CsCuTe (P-6m2) by GGA-PBEsol => cell volume per atom 32.3 Å³ per atom
Y2SnMoO8 (I-4) by GGA-PBEsol (remark: without LO-TO splitting) => highest-frequency Γ mode without LO–TO splitting 838 cm^-1
GaBr2I (P63/mmc) by LDA (remark: doubtful: it relaxed to a cell whose proportions differ from the given one's by over 8%) => formation enthalpy -0.57 eV atom⁻¹
HfMoSi2C4 (P3m1), +2% biaxial strain in the (0001) plane, other dimensions held by GGA-PBEsol (remark: without LO-TO splitting) => highest-frequency Γ mode without LO–TO splitting 849 cm^-1
Li2MgHgF6 (R3), +1% uniaxial strain along [0001] by r²SCAN => lowest Γ-point phonon frequency excluding acoustic modes (imaginary reported as negative) 99.82 cm^-1, mean clamped-ion dielectric constant 2.388, directionally averaged long-wavelength refractive index 1.545, birefringence (ne − no) -0.015
alpha-CdP2 by GGA-PBEsol => calculated Eg 1.34 eV [experimental value: CdP2 (P43212): band gap 2.06 eV (single crystal, 300 K)]
Ca3Al4Ga2 (P-62m) by MACE-MPA-0 (machine-learned potential) (remark: without LO-TO splitting) => highest-frequency Γ mode without LO–TO splitting 239 cm^-1
CoPt3Al4 (R3) by EAM (force field) => lowest Γ-point phonon frequency excluding acoustic modes (imaginary reported as negative) 52.87 cm^-1
ordered In0.2Ga0.6Al0.2P (R3m) by r²SCAN => formation enthalpy -0.51 eV atom⁻¹
AuVO3 (R-3) by HSE => highest zone-center phonon frequency of the computed cell 833.7 cm^-1
NaLiO (F-43m) by r²SCAN (remark: without LO-TO splitting) => highest-frequency Γ mode without LO–TO splitting 378 cm^-1
ordered Mg0.5Cd0.5S (P-4m2) by r²SCAN => low-frequency dielectric constant 7.5
Ba2ScTaO6 (P4/mmm) by LDA => cell volume per atom 13.5 Å³ per atom
BaCa4Cd (P4/mmm) by HSE => incompressibility 17 GPa
ordered Cs0.5Li0.5CuBr2 (I222) by PBE0 => calculated Eg 4.50 eV
TeS (P1), (001) biaxial strain, ε = -1% by optPBE-vdW => cell volume per atom 29.5 Å³ per atom